Calculated properties

Crystal  Symmetry  Case  Functional  Remark  Result  measured
tetragonal NiRhCaGe2  I-4m2  -  DFT (PBEsol)  -  formation energy -0.67 eV/atom  -
Li2TlGaTe4  I-4  -1% uniaxial strain along [001]  DFT (PBEsol)  -  lowest optical phonon at the zone centre (negative if imaginary) 34.66 cm⁻¹  -
orthorhombic NiSn3N  Cmcm  -  r2SCAN meta-GGA  -  density 8.232 g/cm³; mean distance to the nearest neighbour 2.430 Å; lattice constant a 3.321 Å; lattice constant b 12.04 Å; lattice constant c 8.654 Å; mean distance from the Sn site to its 2 nearest neighbours 2.421 Å  -
tetragonal Au2ScMg  P4/mmm  -  PET-MAD-S 1.6 (machine-learned potential)  -  bulk modulus 81 GPa  -
Y2MnNi3Ge4  C222  -  r2SCAN meta-GGA  doubtful: a missing or small moment may come from starting with too little spin, or none  formation energy -0.61 eV/atom  -
orthorhombic Zn2CdCaS4  Amm2  -0.75% uniaxial strain along [100]  r2SCAN meta-GGA  -  lowest optical phonon at the zone centre (negative if imaginary) 47.26 cm⁻¹; mean electronic relative permittivity 5.019; long-wavelength refractive index (mean over directions) 2.240  -
tetragonal ZnRhTi  P4mm  -  PET-OMat-S (machine-learned potential)  -  elastic constant C44 68.48 GPa; Poisson's ratio (Hill average) 0.324; longitudinal speed of sound in a polycrystal 5.023 km/s; transverse speed of sound in a polycrystal 2.566 km/s; elastic Debye temperature 347.4 K  -
tetragonal SnTa  I4/mmm  -  r2SCAN+SOC  -  calculated band gap 0.00 eV  -
8H-zinc sulphide  -  -1.2% biaxial strain in the (10-10) plane  DFT (PBEsol)  without LO-TO splitting  highest zone-center phonon frequency 345 cm-1  unstrained ZnS (F-43m): highest zone-centre phonon = 278 cm⁻¹ (at 16 K, by Raman scattering)
orthorhombic Ni5CoLi3Ge3  Imm2  -  HISS  -  volume 10.8 Å³/atom  -
Ba2H3I  P-3m1  -  HSE06 hybrid DFT  -  calculated band gap 3.15 eV  -
rhombohedral magnesium hafnate  R-3  -  DFT (PBEsol)  -  calculated band gap 5.01 eV  -
monoclinic Cd2ZnC3N6  C2/m  +2% biaxial strain in the (010) plane, other dimensions held  DFT (PBEsol)  -  lowest optical phonon at the zone centre (negative if imaginary) 81.15 cm⁻¹; mean electronic relative permittivity 4.739; long-wavelength refractive index (mean over directions) 2.177  -
WHfTaC3  Imm2  -  MS-B86bl  -  volume 11.2 Å³/atom  -
tetragonal NiReNb10  I4/mmm  -  r2SCAN+rVV10  -  density of states within about 0.4 eV of the Fermi level 0.922 states/eV per atom  -
CdMg4SSe4  I-4m2  -  PET-OMAD-S (machine-learned potential)  -  formation energy -1.12 eV/atom  -